AM05 predicts that β′-ZnCu has a longitudinal speed of sound of 4.64 km/s, a transverse speed of sound of 2.11 km/s and a Debye temperature of 271 K. Experimentally, ZnCu (Pm-3m) has a Debye temperature of 252 K (β' (CsCl type), from Mössbauer second-order Doppler shift, about 49 at.% Zn, 67Zn Mössbauer second-order Doppler).
optB86b-vdW predicts that L12 Rh3Zr has a longitudinal speed of sound of 5.94 km/s, a transverse speed of sound of 3.30 km/s and a Debye temperature of 440 K. Measurements on it find a Debye temperature of 436 K (calorimetric).
r2SCAN+D4 gives rhombohedral Bi (R-3m) a longitudinal speed of sound of 2.35 km/s, a transverse speed of sound of 1.28 km/s and a Debye temperature of 122 K. When Bi (R-3m) is measured, the longitudinal speed of sound is 2.18 km/s (plate (bulk) velocity), the transverse speed of sound is 1.1 km/s (polycrystal, 293 K) and the Debye temperature is 116 K (bulk value).
RPBE predicts that wurtzite InN (No. 186) has a longitudinal speed of sound of 5.30 km/s, a transverse speed of sound of 2.85 km/s and a Debye temperature of 371 K. Measurements on InN (P63mc) find a Debye temperature of 660 K (calorimetric, fit over narrow temperature range, heat capacity Debye fit).
optB88-vdW gives Nb3Au (Pm-3n) a longitudinal speed of sound of 4.87 km/s, a transverse speed of sound of 2.28 km/s and a Debye temperature of 282 K. Measurements on Nb3Au (Pm-3n) find a Debye temperature of 280 K (A15, calorimetric).
PBE predicts that cubic BaSnO3 (Pm-3m) has a longitudinal speed of sound of 6.04 km/s, a transverse speed of sound of 3.58 km/s and a Debye temperature of 483 K. When it is measured, the longitudinal speed of sound is 6.37 km/s (at 95% of full density, at room temperature, by ultrasonic pulse-echo, on a polycrystal), the transverse speed of sound is 3.82 km/s (polycrystal, 95% dense, 295 K, ultrasonic pulse-echo) and the Debye temperature is 522 K (cubic, ceramic, from elastic constants).
optB88-vdW predicts that Ag (Fm-3m) has a longitudinal speed of sound of 3.63 km/s, a transverse speed of sound of 1.63 km/s and a Debye temperature of 208 K. When it is measured, the longitudinal speed of sound is 3640 m/s (fcc, 293 K), the transverse speed of sound is 1.59 km/s (293 K, isotropic solid) and the Debye temperature is 225 K (fcc, bulk value).
PBEsol gives Laves phase Bi2Cs (No. 227) a longitudinal speed of sound of 2.40 km/s, a transverse speed of sound of 1.20 km/s and a Debye temperature of 120 K. Experiment gives it a Debye temperature of 123 K (single crystal, calorimetric, low-temperature specific heat).